Simulation summary

[r2SCAN meta-GGA] Pd [Fm-3m], Ti substituting for Pd, 1 in 27: length of lattice vector a = 3.904 angstrom, doped-site bond distance d_avg, averaged over the 12 nearest neighbours = 2.724 angstrom, relative variation of the volume per atom = -0.144 %
[r2SCAN meta-GGA] Y5Ir2Sb [I4/mcm], La substituting for Y (3-fold site), 5% La: length of lattice vector a = 7.796 angstrom, c lattice constant = 13.45 angstrom, doped-site bond distance d_avg, averaged over the 3 nearest neighbours = 2.960 angstrom, relative variation of the volume per atom = 0.731 %
[r2SCAN meta-GGA] Bi2Al4O9 [Pbam], Zn substituting for Al (6-fold site), 1 in 8: length of lattice vector a = 7.761 angstrom, cell parameter along the b axis = 8.218 angstrom, c lattice constant = 5.734 angstrom, doped-site bond distance d_avg, averaged over the 6 nearest neighbours = 2.044 angstrom, relative variation of the volume per atom = 2.109 %
[r2SCAN meta-GGA] β-Sr2SiO4 [P21/c], Ag substituting for Sr (8-fold site), 1 in 8: length of lattice vector a = 5.754 angstrom, cell parameter along the b axis = 7.102 angstrom, c lattice constant = 11.16 angstrom, doped-site bond distance d_avg, averaged over the 8 nearest neighbours = 2.635 angstrom, relative variation of the volume per atom = -0.312 %
[DFT (PBEsol)] α-UB2C: length of lattice vector a = 5.982 angstrom, cell parameter along the b axis = 3.438 angstrom, c lattice constant = 4.067 angstrom [observed: a = 6.034, b = 3.518, c = 4.107 Å (powder diffraction, on the paper's own axes)]
[r2SCAN meta-GGA] intermetallic ZrCu5 [P6/mmm, #191], Ta incorporated on the Zr sublattice (Ta_Zr), 1 in 6: length of lattice vector a = 4.795 angstrom, c lattice constant = 4.075 angstrom, doped-site bond distance d_avg, averaged over the 6 nearest neighbours = 2.708 angstrom, relative variation of the volume per atom = -0.865 %
[r2SCAN meta-GGA] Hg7Ag2P8Br6 [C2/m, #12], Pd incorporated on the Ag sublattice (Pd_Ag), 1 in 4: length of lattice vector a = 12.87 angstrom, cell parameter along the b axis = 11.03 angstrom, c lattice constant = 8.172 angstrom, doped-site bond distance d_avg, averaged over the 2 nearest neighbours = 2.402 angstrom, relative variation of the volume per atom = -0.313 %
[r2SCAN meta-GGA] CsLi2BaBr5 (cesium lithium barium bromide) [P4/mmm, #123]: length of lattice vector a = 5.321 angstrom, c lattice constant = 10.15 angstrom